Formula  Space group  Case  expt.  Theory  Remark  Volume [Å³ per atom]
ScInSb2Se6  Pm  -  -  rVV10  -  27
NaBa2SbO  P4/mmm  -  -  DFT-r2SCAN  -  29
Sc3GaO (scandium gallium oxide)  Pm-3m  -  -  BEEF-vdW  -  17
Na2CdSbH  P4/mmm  -  -  SCAN  -  19
CaSnAs2 (calcium tin arsenide)  I-42d  -  -  PET-OMat-S (machine-learned potential)  -  31
P2Se  P2_1/m  +1.5% biaxial strain in the (001) plane  -  DFT (LDA)  -  20
YN2 (yttrium nitride)  C2/c  -  -  DFT-HSE06  -  12
LaZrAs (lanthanum zirconium arsenide)  P4/nmm  -  -  MS-PBEl  -  25
ordered ZrPtGe0.5Si0.5  R3m  -  -  SevenNet-0 (machine-learned potential)  -  20
PdNiSn4  P4/mmm  -  -  AM05  -  21
zinc-blende Si0.5Ge0.5  -  +1.2% uniaxial strain along [001]  -  DFT-PBEsol  -  22
Sn5Ge3  P1  -  -  MACE-MPA-0 (machine-learned potential)  -  28
MgCu2SnSSe3  Cm  -  -  BEEF-vdW  -  24
DyZr2N3 (dysprosium zirconium nitride)  P-3m1  -  -  DFT-PBEsol  -  12
Ba2SrSO6  Fm-3m  at 1.5 GPa  -  DFT-r2SCAN  -  14
ordered ZrS1.5Se0.5  C2/m  -  -  rVV10  -  24
wurtzite BP  P6_3mc  +1.6% uniaxial strain along [11-20]  unstrained BP (F-43m): volume 11.77 Å³/atom (diffraction)  CAM-B3LYP  -  12
3R-MoSe2  -  -  -  GFN1-xTB (tight binding)  doubtful: it relaxed to a cell whose proportions differ from the given one's by over 8%  20
MnTe (manganese telluride)  Cmc2_1  -  MnTe (P63/mmc): volume 25.20 Å³/atom (diffraction)  vdW-DF-C09  -  29
RbIF2  C2/m  -  -  SevenNet-0 (machine-learned potential)  -  29
Mg4PtAgGe2  P-6m2  -  -  DFT-PBEsol  -  18
IrAl3  P-3m1  -  -  DFT-PBEsol  -  15
RbAgBr2  R-3m  -  -  DFT-r2SCAN  -  31
Ga2AlSbTe3  Cm  -  -  DFT (LDA)  -  30